Simulation summary

According to r²SCAN+rVV10, under hydrostatic pressure, PdB2S4 (I4/m) has a bulk modulus under hydrostatic pressure of 53 GPa.
At the r²SCANh level, HfZnTeO$_{6}$ (P321) shows a computed band gap of 4.88 eV.
According to r2SCAN meta-GGA, InNi$_{6}$Ta (P4/mmm) has a shear modulus of 100 GPa and a Young's modulus of 258 GPa.
At the r2SCAN meta-GGA level, Bi$_{3}$Mn$_{2}$ (Ibam) shows a density of 9.34 g/cm³, a cohesive energy of 2.52 eV/atom and a states at Fermi level of 0.553 per eV per atom.
According to r²SCAN+rVV10, LuCs$_{2}$IO$_{6}$ (Fm-3m) has a density of 7.42 g/cm³ and a cohesive energy of 4.23 eV/atom.
According to r2SCAN meta-GGA, CsCrO2 (I-4) has a net magnetic moment of 0.75 μB/atom.
At the r2SCAN meta-GGA level, Hg$_{2}$I$_{3}$Br (R3m) shows a net magnetic moment of 0.00 μB/atom.
At the r²SCAN+rVV10 level, ReTcCl8 (Pc) shows a net magnetic moment of 0.00 μB/atom.
According to DFT (PBE), NaZnZr2F11 (C2/m) has a formation energy of -3.35 eV/atom.
According to r2SCAN meta-GGA, CaCO$_{3}$ (calcium carbonate) (P6$_{3}$22) has a density of 2.68 g/cm³, an energy above competing phases of 12 meV/atom and a cohesive energy of 6.05 eV/atom. Experimentally, CaCO3 (R-3c) has a cohesive energy of 5.916 eV per atom. Experimentally, CaCO3 (vaterite) has a density of 2.66 g/cm³.
At the r2SCAN meta-GGA level, TiTc2Ga (Fm-3m) shows a volume of 14.4 Å³/atom.
According to r²SCAN+U, Li4Mn5O9 (C2/m) has a volume of 9.2 Å³/atom.
At the r²SCAN+rVV10 level, Si$_{2}$C$_{8}$P$_{2}$O$_{8}$ (P3) shows a density of 2.05 g/cm³, an energy above competing phases of 116 meV/atom, a cohesive energy of 6.52 eV/atom and a states at Fermi level of 0.00 per eV per atom.
At the r2SCAN meta-GGA level, HfMn2Pt3Sb3 (Imm2) shows a net magnetic moment of 1.00 μB/atom.
At the r2SCAN meta-GGA level, CoFe$_{3}$P$_{2}$ (P2$_{1}$/m) shows a computed band gap of 0.00 eV.
According to r²SCAN+rVV10, AgLiTe (P4/nmm) has a net magnetic moment of 0.00 μB/atom.
According to r2SCAN meta-GGA, Co$_{8}$Ce$_{3}$P$_{6}$ (Amm2) (remark: the magnetic order is undecided) has a net magnetic moment of 0.21 μB/atom.
According to r²SCANh, AlCdPS (Pmn2$_{1}$) has a formation energy of -0.82 eV/atom.
According to r²SCAN+U, K2Fe6O9 (C2) has a net magnetic moment of 0.00 μB/atom.
According to r2SCAN meta-GGA, RbBr3 (P6222) has a net magnetic moment of 0.00 μB/atom.
According to DFT (PBE), V$_{2}$La$_{3}$N$_{6}$ (I4/mmm) has a formation energy of -1.30 eV/atom.
According to r²SCAN0, CsLiSO4 (P63) has a volume of 16.1 Å³/atom. Experiment gives CsLiSO4 (Pnma) a volume of 16.19 Å³/atom (diffraction).
At the r2SCAN meta-GGA level, KVOF3 (Cmc21) shows a volume of 14.6 Å³/atom.
According to r²SCAN+U, CrCa$_{2}$F$_{6}$ (Pmma) has a formation energy of -3.67 eV/atom.